Calculated properties

At the r2SCAN+U+rVV10 level, LaNi4(AsO3)(AsO5)(AsO4) (P1) shows a cell volume per atom of 11 Å³/atom. According to r2SCAN+U, Ni15O32RhSi8 (P-1) has a site magnetic moment (max.) of 1.71 μ_B, a magnetisation μ0M of 0.00 T and a lowest energy among non-FM spin configurations, referenced to FM of -3 meV per magnetic atom. At the r2SCAN+U level, iron titanium trioxide (Cc) shows a cell volume per atom of 11 Å³/atom. Experiment gives FeTiO3 (R-3) a volume of 10.53 Å³/atom (diffraction). At the r2SCAN+rVV10 level, AlNOZn (Pca2_1) shows a bulk elastic modulus of 180 GPa. According to DFT (r2SCAN), As3Cd4Rb (R-3m) has a density ρ of 5.77 g/cm^3, an energy relative to competing phases of -12 meV atom⁻¹, a cohesive energy (E_coh) of 2.06 eV per atom and an electronic DOS g(EF) of 0.01 per eV per atom. At the r2SCAN with spin-orbit coupling level, Bi4Te3Se3 (R3m) shows a r2SCAN spin splitting at the valence band maximum of 22 meV, a conduction-band-edge spin splitting calculated with r²SCAN of 131 meV, a linear spin-splitting coefficient at the conduction band minimum (r2SCAN) of 1.75 eV Å, a Rashba contribution to the spin texture at the conduction band edge (r2SCAN) of 100 % and a r²SCAN single-axis weight of the spin polarisation at the bottom of the conduction band of 50 %. According to DFT (r2SCAN), PdZn4(231) surface (I4/m) has a WF of 4.4 eV. At the r2SCAN+rVV10 level, a neutral Se vacancy in Sc2InSe (P63/mmc) (Se-rich) shows a formation enthalpy of 4.8 eV. At the r2SCAN+rVV10 level, Au2Sc2Sn (P4/mbm) shows an elongation of the crystal's equilibrium form of 1, an ECS flatness of 1.02, a fractional area of the dominant set of symmetry-equivalent faces on the Wulff polyhedron of 32 %, an area-weighted mean surface energy from the Wulff construction of 1.39 J m⁻², a formation energy of a 5 nm nanoparticle of -0.596 eV per atom and an ECS sphericity of 0.96. According to DFT (r2SCAN), the (331) surface of ScNi2 (Fd-3m) (no spin) has a WF of 3.6 eV. According to DFT (r2SCAN), the (100) surface of Mg2Ni4C (Fd-3m) (no spin) (remark: perhaps lowered by a distortion) has a γ_surf of 0.7 J m⁻². At the DFT (r2SCAN) level, Nb2NiSi2(011) surface (Immm) (no spin) shows a WF of 4.4 eV. According to DFT (r2SCAN), Au2Ge(100) surface (Pbcn) has a WF of 4.8 eV. According to r2SCANh, powellite (calcium molybdenum oxide) has a computed bandgap of 4.7 eV. As measured, it has a band gap of 4.5 eV (tetragonal scheelite, single crystal, optical absorption). According to r2SCAN+rVV10, AlB7F56Sn16(10-1) surface (Cm) has a γ_surf of 0.2 J m⁻². According to r2SCAN+U, O3-type BiNa3Ni2O6 has a cell volume per atom of 11 Å³/atom. At the revTPSS level, Cu8Si (I4/mmm) shows a cell volume per atom of 11 Å³/atom. At the r2SCAN+U+rVV10 level, CrTi2O6 (P-31m) shows a density ρ of 4.54 g/cm^3, an energy relative to competing phases of 138 meV atom⁻¹ and an electronic DOS g(EF) of 0.19 per eV per atom. According to B3LYP, Bi15La16LuO48 (R3) has a ΔEf of -2.5 eV per atom. At the learned potential, on a structure that it relaxed and DFT didn't level, C4Ti3V(201) surface (Cmmm) (slab: large) shows a MLIP adsorption energy of CO at the MLIP-relaxed geometry, without DFT relaxation of -0.638 eV. According to RPA on RPBE's orbitals, for r2SCAN+rVV10's lowest face, C2TaTi (R-3m) has a surface formation energy calculated within the random-phase approximation (RPA) of 2.03 J m⁻². According to DFT (r2SCAN), SrCaBe4N4 (P-3m1) has a magnetic moment per atom of 0.0 Bohr magnetons per atom. At the DFT (r2SCAN) level, Si2Ta3 (P4/mbm) shows a bulk elastic modulus of 224 GPa. According to DFT (r2SCAN), B2 MgY has a ΔEf of -0.1 eV per atom. Measurements on MgY (Pm-3m) find a formation enthalpy of -25.2 kJ/mol (powder). According to DFT (r2SCAN), MnRu6Ta5 (Immm) has a density ρ of 14.03 g/cm^3, an energy relative to competing phases of 20 meV atom⁻¹, a cohesive energy (E_coh) of 7.14 eV per atom and an electronic DOS g(EF) of 0.73 per eV per atom. At the DFT (r2SCAN) level, NbSiTi (Fmmm) shows a magnetic moment per atom of 0.0 Bohr magnetons per atom. At the r2SCAN+rVV10 level, AsHo5Te5 (C2/m) shows a modulus of elasticity in shear of 38 GPa and a Young modulus of 93 GPa. According to RPBE, CdInZr2(021) surface (Cmmm) has a DFT (RPBE) adsorption energy for N* of -1.68 eV. At the DFT (r2SCAN) level, GaO5SrTa(10-2) surface (C2/c) shows a valence band maximum below the vacuum level of 6.9 eV. According to r2SCAN+D4, 1T-titanium disulphide has a bulk elastic modulus of 39 GPa. Experimentally, TiS2 (P-3m1) has a bulk modulus of 45.9 GPa (by x-ray diffraction under pressure). According to r2SCANh, GeO40Sn15Zn8 (Cm) has a cell volume per atom of 13 Å³/atom. According to DFT (r2SCAN), an interstitial hydrogen atom (H_i) in Cu5La5Ni2 (C2/m) has a binding energy of a single interstitial H atom of 0.65 eV, a relaxation volume of one H interstitial of 0.8 Å3 and a change in total cell magnetisation on addition of one hydrogen atom of 0.00 μ_B.